DFT results

At the r²SCAN level, MgZn3Te4 (I-42m) shows an average volume per atom of 30 Å³ per atom.
According to r²SCAN, monoclinic Ba2LaSbO6 (C2/m, #12) has an average volume per atom of 16 Å³ per atom.
At the r²SCAN level, monoclinic Rh2Au3Zn3 (P21/m, #11) (spin-paired calculation) shows an average volume per atom of 15 Å³ per atom.
According to r²SCAN+rVV10, orthorhombic BaHgSe2 (Pca21, #29) has an average volume per atom of 31 Å³ per atom. When BaHgSe2 (Pmc21) is measured, the volume is 30.76 Å³/atom (153 K, diffraction).
At the r²SCAN level, orthorhombic Sr2Pd2Zn (Immm, #71) shows an average volume per atom of 24 Å³ per atom.
At the r²SCAN+rVV10 level, rhombohedral La7BiO12 (R-3, #148) shows an average volume per atom of 18 Å³ per atom.
According to r²SCAN+U, KCu7W8O32 (C2) has an average volume per atom of 11 Å³ per atom.
At the r²SCAN+U level, Co2O3 (R-3c) shows an average volume per atom of 8 Å³ per atom.
According to r²SCAN, Cu11O3 (Cmme) has an average volume per atom of 12 Å³ per atom.
At the r²SCAN level, rhombohedral Sn2Te2Se (R-3m, #166) shows an average volume per atom of 31 Å³ per atom.
According to r²SCAN+rVV10, rhombohedral Pd3PtAs8 (R-3, #148) has an average volume per atom of 18 Å³ per atom.
According to r²SCAN+rVV10, Sr4AsTe2Br (I4/mmm) has an average volume per atom of 35 Å³ per atom.
At the r²SCAN+rVV10 level, trigonal CsCu3S2 (P-3m1, #164) shows an average volume per atom of 26 Å³ per atom.
According to r²SCAN, cubic ScRu2Ga (Fm-3m, #225) has an average volume per atom of 15 Å³ per atom.
According to r²SCAN, tetragonal ordered Nd2Te0.5Se2.5 (I-4, #82) has an average volume per atom of 28 Å³ per atom.
According to r²SCAN, tetragonal La4O4TeF2 (I4/mmm, #139) has an average volume per atom of 19 Å³ per atom.
At the r²SCAN level, orthorhombic BaZn3Al2 (Cmmm, #65) shows an average volume per atom of 20 Å³ per atom.
According to r²SCAN+rVV10, ScGeTe3 (P21/m) has an average volume per atom of 30 Å³ per atom.
According to r²SCAN, tetragonal Y2Sc3RuSn2 (P4/mmm, #123) has an average volume per atom of 24 Å³ per atom.
At the r²SCAN level, orthorhombic K2Pt3S4 (Fmmm, #69) shows an average volume per atom of 24 Å³ per atom.
At the r²SCAN level, cubic Ag4Zn2Br7Cl (P-43m, #215) shows an average volume per atom of 26 Å³ per atom.
At the r²SCAN+rVV10 level, rhombohedral KAsS2 (R-3, #148) shows an average volume per atom of 27 Å³ per atom.
At the r²SCAN level, monoclinic W3Ni4Pt2 (C2/m, #12) shows an average volume per atom of 13 Å³ per atom.
According to r²SCAN+U, triclinic Sr10CoFe4Mo5O30 (P-1, #2) has an average volume per atom of 12 Å³ per atom.
According to r²SCAN, tetragonal Rh4Pd2Be5 (I4mm, #107) has an average volume per atom of 11 Å³ per atom.
According to r²SCAN+rVV10, tetragonal Mg2Hg8SeS9 (P-4, #81) has an average volume per atom of 25 Å³ per atom.
According to r²SCAN, monoclinic MoCrAl3Si (C2, #5) has an average volume per atom of 14 Å³ per atom.
According to r²SCAN+rVV10, Zn4TeSe3 (P3m1) has an average volume per atom of 24 Å³ per atom.
According to r²SCAN+rVV10, monoclinic Y4O3(O2)3 (C2/m, #12) has an average volume per atom of 13 Å³ per atom.
At the r²SCAN level, orthorhombic BaLuHO2 (P212121, #19) shows an average volume per atom of 16 Å³ per atom.
At the r²SCAN level, trigonal SrCu2GeSe4 (P3121, #152) shows an average volume per atom of 24 Å³ per atom.
At the r²SCAN+rVV10 level, tetragonal ZnAl2Se4 (zinc aluminum selenide) (I-4, #82) shows an average volume per atom of 24 Å³ per atom. In the lab, it shows a volume of 23.58 Å³/atom (diffraction).